Calculated properties

At the PBEsol level, ScBiAl2O6 (I-42m) shows a theoretical bandgap energy of 2.62 eV.
At the PBEsol level, ordered TiTa₀.₅Nb₀.₅Al₆ (Pmmm) (uniaxially strained by -2% along [100]) shows a theoretical bandgap energy of 0.00 eV.
According to HSE06@PBE, ordered Sn₀.₅Ge₀.₅Se₀.₅Te₀.₅ (R3m) (shear strain of +1.12% between the [0001] and [1-100] directions) has a theoretical bandgap energy of 0.60 eV.
At the PBEsol level, BaPbSn₂O₆ (Amm2) (-1% (001) biaxial strain) shows a theoretical bandgap energy of 1.22 eV.
At the r²SCAN level, RuWO₅ (I4mm) shows a theoretical bandgap energy of 0.00 eV.
According to HSE06, ordered InP₀.₅Sb₀.₅ (P-4m2) has a theoretical bandgap energy of 0.00 eV.
At the HSE03 level, ordered Sc₀.₇₅Al₀.₂₅N (C2/m) shows a theoretical bandgap energy of 1.13 eV.
According to HSE06, ordered In₀.₅Ga₀.₅P₀.₅As₀.₅ (P3m1) (+1.2% (0001) biaxial strain) has a theoretical bandgap energy of 0.59 eV.
At the PBE level, hexagonal NiS (-1.2% (11-20) biaxial strain) shows a theoretical bandgap energy of 0.00 eV. When unstrained NiS (hexagonal NiAs-type, low-temperature phase, P63/mmc) is measured, the band gap is 0.15 eV (single crystal, optical reflectivity).
According to PBEsol+D3(BJ), Hg4SSe2Te (Pm) has a theoretical bandgap energy of 0.00 eV.
According to PBEsol, Pb₁₁Bi (Pmm2) (uniaxially strained by -1.6% along [001]) has a theoretical bandgap energy of 0.00 eV.
At the PBE0 level, Ga4Sb3Bi (P-4m2) (remark: doubtful: the k-mesh, or the interpolation on it, may be too coarse) shows a theoretical bandgap energy of 0.88 eV.